{"compound": "tetragonal CSi₉", "space_group": "#82", "method": "GFN1-xTB (tight binding)", "atomic volume [Å³ per atom]": 19.3}
{"compound": "alpha-Ti", "method": "DFT (PBEsol)", "cell parameter a [Å]": 2.896, "c-axis length [Å]": 4.578, "mass per unit volume [g/cm^3]": 4.780, "mean nearest-neighbour (NN) spacing [Å]": 2.835, "shortest Ti–neighbor distance in the first coordination shell [Å]": 2.835, "longest Ti bond length in the first coordination shell [Å]": 2.896, "measured": "a = 2.95, c = 4.71 Å (hcp), density 4.54 g/cm³ (hexagonal)"}
{"compound": "tetragonal Rb₆BiAs", "space_group": "#123", "system": "at p = 6 GPa", "method": "DFT (PBEsol)", "remark": "doubtful", "harmonic average of the effective mass of holes over crystal directions [m₀]": 0.762}
{"compound": "rhombohedral Ti₂CN", "space_group": "#166", "system": "+6.75% shear, axes [0001] and [11-20]", "method": "DFT (PBEsol)", "density of states within about 0.2 eV of the Fermi energy [states/eV per atom]": 0.319, "Fermi velocity averaged over the Fermi surface [10⁵ m/s]": 6.043, "elastic strain energy [meV/atom]": 30.16, "stress in shear [GPa]": 14.82}
{"compound": "monoclinic ScGa₂PO₇", "space_group": "#8", "system": "under uniaxial strain of +1.5% in the [010] direction", "method": "PET-OMat-S (machine-learned potential)", "elastic strain energy [meV/atom]": 0.905, "uniaxial stress σ (positive in tension) [GPa]": 1.625}
{"compound": "C11b WSi₂", "system": "biaxially strained by -3.6% in the (001) plane", "method": "WC", "remark": "doubtful: differences from other cells or methods may come from unequal k-meshes, smearings or other settings", "lowest optical phonon frequency at Γ (imaginary shown as negative) [1/cm]": 299.3}
{"compound": "PdNi2", "space_group": "Immm", "method": "PET-OMat-S (machine-learned potential)", "formation energy from the elements [eV atom⁻¹]": 0.03}
{"compound": "calcite-type VBO₃", "system": "biaxially strained by -1.2% in the (0001) plane", "method": "DFT (PBEsol)", "atomic volume [Å³ per atom]": 8.7, "measured": "unstrained VBO3 (R-3c): volume 8.64 Å³/atom (diffraction)"}
{"compound": "orthorhombic ordered W₀.₂₅Mo₀.₇₅Te₂", "space_group": "#44", "method": "rev-vdW-DF2", "remark": "doubtful", "harmonic average of the effective mass of holes over crystal directions [m₀]": 1.507}
{"compound": "rhombohedral ordered Al₁.₅Ga₀.₅O₃", "space_group": "#146", "method": "HSEsol", "theoretical band gap Eg [eV]": 6.64, "measured": "Al1.5Ga0.5O3 (alloy, R-3c): band gap 7.88 eV (film, XPS energy-loss onset)"}
{"compound": "orthorhombic ordered Cd₀.₅Zn₀.₅O", "space_group": "#26", "system": "under uniaxial strain of +0.5% in the [100] direction", "method": "DFT (PBE)", "atomic volume [Å³ per atom]": 14.6}
{"compound": "rhombohedral ZrSiO₄", "space_group": "#166", "method": "MACE-MPA-0 (machine-learned potential)", "atomic volume [Å³ per atom]": 9.7, "measured": "ZrSiO4 (I41/amd): volume 10.88 Å³/atom (diffraction)"}
{"compound": "cubic Ag₂HgGe", "space_group": "#216", "method": "DFT (PBEsol)", "formation energy from the elements [eV atom⁻¹]": 0.18}
{"compound": "trigonal SrAl₂Ge₂", "space_group": "#164", "method": "RPBE", "formation energy from the elements [eV atom⁻¹]": -0.41}
{"compound": "β-GaN", "method": "DFT-LDA", "formation energy from the elements [eV atom⁻¹]": -0.80, "measured": "GaN (P63mc): formation enthalpy -37.7 kcal/mol (N2 equilibrium pressure)"}
{"compound": "trigonal MnFe₂Co", "space_group": "#156", "method": "SevenNet-0 (machine-learned potential)", "compression modulus [GPa]": 168}